Computed values

| Compound | Symmetry | Theory | Remark | Result | experiment |
|---|---|---|---|---|---|
| LaAlN2 | P21/c | HSE06 hybrid DFT | - | calculated least direct gap 3.72 eV | - |
| Sr<sub>2</sub>Pb(PO<sub>4</sub>)<sub>2</sub> | R3m | HSE06 hybrid DFT | - | calculated least direct gap 5.95 eV | - |
| TlF3 | R-3c | HSE06 hybrid DFT | - | calculated least direct gap 3.53 eV | - |
| TlLuF4 | P3121 | HSE06 hybrid DFT | - | calculated least direct gap 5.65 eV; calculated band gap with spin-orbit coupling 5.41 eV; density 7.44 g/cm³; energy above competing phases 8 meV/atom | - |
| KSbS<sub>2</sub> | C2/c | HSE06+D3 | - | calculated least direct gap 2.10 eV; density 3.47 g/cm³; energy above competing phases -22 meV/atom | band gap = 1.67 eV (polycrystal, 300 K, database entry flagged as not calculated), density = 3.26 g/cm³ (monoclinic, X-ray density) |
| Li2Ho3F11 | P1 | HSE06 hybrid DFT | 4f levels left out | calculated least direct gap 9.34 eV | - |
| KAuBr<sub>4</sub> | I4/mcm | DFT (PBE) | - | calculated least direct gap 0.97 eV | - |
| K<sub>2</sub>Cd(N<sub>3</sub>)<sub>4</sub> | I-4 | r2SCAN meta-GGA | - | calculated least direct gap 3.53 eV | - |